DFT results

At the r2SCAN level, a 2D sheet of Ga$_2$TeSe [P6$_3$mc] (3 layers) shows a computed direct gap E$_g$,dir of 1.044 eV. Experiment gives GaTe0.5Se0.5 (alloy, monoclinic, C2/m) a band gap of 1.8 eV (nanostructure, photoluminescence).
At the HSE06 level, the RbCaSb (100) surface [P4/nmm] (13.3 Å film) shows a computed direct gap E$_g$,dir of 1.609 eV.
At the r2SCAN level, the FeSbSe (010) surface [P2$_1$/c] (6.0 Å film) shows a computed direct gap E$_g$,dir of 0.416 eV.
According to TASK, Ca2SCl2 [R-3m] has a computed direct gap E$_g$,dir of 5.748 eV.
At the HSE06 level, MgLa$_2$O$_4$ [Cmce] shows a computed direct gap E$_g$,dir of 4.855 eV.
At the HISS level, the (010) surface of K2CuNbSe4 [Fddd] (16.7 Å film) shows a computed direct gap E$_g$,dir of 2.455 eV.
At the HSEsol level, the Sr$_2$In$_2$O$_5$ (100) surface [C2/m] (19.2 Å film) shows a computed direct gap E$_g$,dir of 3.211 eV.
At the HSE06 level, the (100) surface of BaSrSi [Pnma] (8.4 Å film) shows a computed direct gap E$_g$,dir of 0.401 eV.
At the HSE06 level, a (110) film of BeGeN2 (about 7 Å thick (on the ordered crystal's own axes), with Ca for the outermost Be) shows a computed direct gap E$_g$,dir of 1.987 eV.
According to HSE06, the Rb$_2$LiRhH$_6$ (11-20) surface [P-3m1] (5.9 Å film) has a computed direct gap E$_g$,dir of 3.810 eV.
At the HSE06 level, the BaCa$_2$P$_2$ (10-11) surface [P-3m1] (3.6 Å film) shows a computed direct gap E$_g$,dir of 2.118 eV.
According to LDA, the B$_2$PSb (11-20) surface [R3m] (6.9 Å film) has a computed direct gap E$_g$,dir of 0.631 eV.